When monoclinic HfSn2SiO8 (space group C2/m) is calculated with HSE06, the calculated energy gap is 4.27 eV.
When Ta3NbRu4 (space group Pmmm) (at 3 GPa) is calculated with r2SCAN, the V/N is 15.7 Å³ per atom.
In experiments on Ba (Im-3m), the volume is 62.50 Å³/atom (5 K, diffraction). When body-centered cubic elemental barium is calculated with PBE, the V/N is 63.5 Å³ per atom.
We ran PBE+D3(BJ) on a sheet of GaSe and found that its calculated smallest direct gap is 1.902 eV.
When Ba3SrZr2O8 (space group Amm2) is calculated with SevenNet-l3i5 (machine-learned potential), the V/N is 17.2 Å³ per atom.
When Al2PAs (space group R3m) is calculated with PET-OMat-S (machine-learned potential), the lowest ω_opt(Γ) (< 0 if imaginary) is 86.51 cm-1.
When Sr2HfTiO6 (space group Amm2) is calculated with LDA, the electron effective mass is 2.45 m_0.
When monoclinic Ta2Nb3P5 (space group C2/m) is calculated with r2SCAN, the D_calc is 8.110 g cm⁻³, the mean nearest-neighbour distance is 2.486 Å, the unit cell dimension a is 11.98 Å, the length of lattice vector b is 3.553 Å, the cell parameter along the c axis is 8.723 Å and the β (conventional cell) is 118.7 degrees.
We ran PBE on tetragonal PbGeSi14 (space group P-42m) and found that its compression modulus is 79 GPa.
We ran PW91 on cubic perovskite potassium zinc trifluoride and found that its calculated energy gap is 3.74 eV.
We ran LAK on BaSrRuO4 (space group I4mm) (remark: doubtful) and found that its maximum spin magnetic moment on a single atom is 1.376 μ_B.
We ran r2SCAN on hexagonal FeNbSe4 (space group P-6m2) (ε_biax = -1.2% in the (0001) plane) and found that its electronic density of states near the Fermi level (within about 0.2 eV) is 0.561 states/eV per atom, its spin polarisation near the Fermi level is 18.03 % and its maximum spin magnetic moment on a single atom is 2.399 μ_B.